DFT results

La₂MgSiO₆ (R-3, #148) was studied in HSE06 hybrid DFT, where its calculated energy band gap equals 5.4 eV.
Within r2SCAN meta-GGA, a (1 0 1)-oriented surface of Na₅Ta₁₂N₂₀ (C2/m, #12) is found to have an E_surf of 1.0 J/m².
MoN₂ (R-3m, #166) was studied in r²SCAN+rVV10, where its density equals 7.26 g/cm3, its energy relative to competing phases equals 281 meV atom⁻¹, its E_coh per atom equals 5.40 eV per atom and its density of states at the Fermi level equals 0.32 per eV per atom.
Within r2SCAN meta-GGA, Ta₃NbGeC₃S (C2/m, #12) is found to have an enthalpy of formation of -0.6 eV per atom.
Within HSE06 hybrid DFT, Mg₄SbTe₂I (I-42m, #121) is found to have a calculated energy band gap of 2.5 eV.
Within r²SCAN+U, Mg8Mo16O31N (Cm) is found to have a volume of 12 Å³ per atom.
CuHf₃V₈O₂₄ (P-1, #2) was studied in PBE0, where its maximum local magnetic moment equals 0.74 μB, its saturation magnetisation μ_0M_s equals 0.00 T and its energy of the lowest non-ferromagnetic order relative to the ferromagnetic state equals -16 meV per magnetic atom.
Within r²SCAN+rVV10, Na₄(BH₄)₃Br (P2/c, #13) is found to have a net magnetization of 0.0 μ_B/atom.
SrRuSi2 (Cmcm) was studied in r2SCAN meta-GGA, where its bulk modulus K equals 86 GPa.
CoCuBeSi (F-43m, #216) was studied in r2SCAN meta-GGA, where its density equals 6.55 g/cm3, its energy relative to competing phases equals 146 meV atom⁻¹, its E_coh per atom equals 4.44 eV per atom and its density of states at the Fermi level equals 0.40 per eV per atom.
Within r2SCAN meta-GGA, LaRu₂B₂ (Fddd, #70) is found to have a density of 7.97 g/cm3, an energy relative to competing phases of -64 meV atom⁻¹, an E_coh per atom of 6.37 eV per atom and a density of states at the Fermi level of 0.38 per eV per atom.
Within r2SCAN meta-GGA, Y2Mo3O12 (C2/c) is found to have a high-frequency dielectric constant ε_∞ (r2SCAN) of 4.08.
ZrPtGe (F-43m, #216) (pair: Ge Zr) was studied in PET-MAD, in a cluster expansion on structures that the potential relaxed and DFT didn't, where its antisite concentration at 1000 K from a cluster expansion fitted to a machine-learned potential equals 0.0 % and its energy of ordering from the cluster expansion of a machine-learned force field equals 441 meV atom⁻¹.
Within HSE06 hybrid DFT, ZrIrAl (P-62m) is found to have a density of 10.01 g/cm3 and an energy relative to competing phases of 16 meV atom⁻¹.
Within r2SCAN meta-GGA, NiCuP₆ (Pn-3, #201) is found to have a density of 4.11 g/cm3, an energy relative to competing phases of 84 meV atom⁻¹, an E_coh per atom of 3.78 eV per atom and a density of states at the Fermi level of 0.37 per eV per atom.
wolframite-type GaTaO4 (P2/c) was studied in HSE06 hybrid DFT, where its calculated energy band gap equals 5.2 eV. Experiment gives it a band gap of 4.61 eV (powder, diffuse reflectance).
Within r2SCAN meta-GGA, ThTaN₃ (R3c, #161) is found to have a rigidity modulus of 83.7 GPa and a Young's modulus of 221 GPa.
Within r²SCAN+rVV10, Cs₆Ag₃BiTa₂Te₁₂ (C2/c, #15) is found to have a net magnetization of 0.0 μ_B/atom.
Within r2SCAN meta-GGA, LiTa₃Os₄ (R-3m, #166) is found to have a density of 17.83 g/cm3, an energy relative to competing phases of 12 meV atom⁻¹, an E_coh per atom of 7.63 eV per atom and a density of states at the Fermi level of 0.08 per eV per atom.
CsCl-type RbH was studied in r²SCAN+rVV10, where its net magnetization equals 0.0 μ_B/atom.
Within r2SCAN meta-GGA, RuIr (P4/nmm, #129) is found to have a net magnetization of 0.0 μ_B/atom.
Ni2IrGa3 (P-3m1) was studied in r2SCAN meta-GGA, where its enthalpy of formation equals -0.3 eV per atom.
Within r2SCAN meta-GGA, BeCN₂ (I-42d, #122) is found to have a volume of 9 Å³ per atom.
Within HSE06 hybrid DFT, ordered Cu₂Se₀.₃₇₅S₀.₆₂₅ (Pm, #6) is found to have a calculated minimum direct band gap of 0.86 eV.